DFT results

NiAs-type NbS, -1.5% biaxial strain in the (10-10) plane
functional: HSE06
atomic volume: 15.0 A^3/atom
measured: unstrained NbS (P63/mmc): volume 15.42 Å³/atom (diffraction)

rhombohedral In2Te in R-3m
functional: HISS+SOC
atomic volume: 31.6 A^3/atom

C15 NbCo2 in Fd-3m
functional: SG4
atomic volume: 12.2 A^3/atom
measured: volume 12.95 Å³/atom (diffraction)

rhombohedral Al4InPAs4 in R3m
functional: PET-OMat-S+D3(BJ) (machine-learned potential)
atomic volume: 23.3 A^3/atom

monoclinic La2Ba2TeS3 in Cm
functional: r2SCAN
atomic volume: 31.0 A^3/atom

orthorhombic Ta2SiGe in Cmmm
functional: PBEsol
atomic volume: 15.9 A^3/atom

AgHg2GaSe3S in Cm
functional: PET-OMat-S+D3(BJ) (machine-learned potential)
atomic volume: 26.1 A^3/atom

rhombohedral In in R-3m
functional: BLYP
atomic volume: 39.6 A^3/atom
measured: In (I4/mmm): volume 26.02 Å³/atom (diffraction)

monoclinic Pb6SeSTe4 in C2/m
functional: PET-MAD-S 1.6 (machine-learned potential)
atomic volume: 32.7 A^3/atom

cubic BiBa3O in Pm-3m
functional: rMS-RPBEl
atomic volume: 33.1 A^3/atom

monoclinic In2HgSe2Te2 in C2
functional: PET-OMat-S (machine-learned potential)
atomic volume: 34.1 A^3/atom

trigonal Zn2Ni2NbTi in P-3m1, at 10 GPa
functional: HSE06
atomic volume: 12.7 A^3/atom

trigonal In6N3PAs2 in P31m, at 6 GPa
functional: PBEsol
atomic volume: 19.5 A^3/atom

tetragonal Zn3AuIr2 in P4/mmm
functional: PET-OMAD-S (machine-learned potential)
atomic volume: 13.9 A^3/atom

orthorhombic PtRhLa in Imma
functional: optB88-vdW
atomic volume: 19.9 A^3/atom

orthorhombic AuKRbAs in Ama2
functional: r²SCAN+D4
atomic volume: 30.8 A^3/atom

tetragonal Zr3Ca4O10 in I4/mmm
functional: rigid-ion Morse (force field)
atomic volume: 14.2 A^3/atom

Nb3VSe10 in P1
functional: PBEsol
atomic volume: 22.0 A^3/atom

GaPO4 in F-43m
functional: MS-B86bl
atomic volume: 18.9 A^3/atom
measured: GaPO4 (P3121): volume 12.60 Å³/atom (173 K, diffraction)

HfTi2N2 in Immm, at 5 GPa
functional: PET-OMat-S (machine-learned potential)
atomic volume: 12.2 A^3/atom

monoclinic Al2AuAg3La2Mg2 in C2
functional: r2SCAN
atomic volume: 22.5 A^3/atom

YAlF6 in Fm-3m, -3% biaxial strain in the (001) plane
functional: revTPSS
atomic volume: 15.1 A^3/atom

RbIrSe2 in R3m
functional: PBEsol
atomic volume: 23.7 A^3/atom

trigonal GaAl2In3Sb6 in P31m, +0.75% biaxial strain in the (0001) plane
functional: SevenNet-0 (machine-learned potential)
atomic volume: 33.5 A^3/atom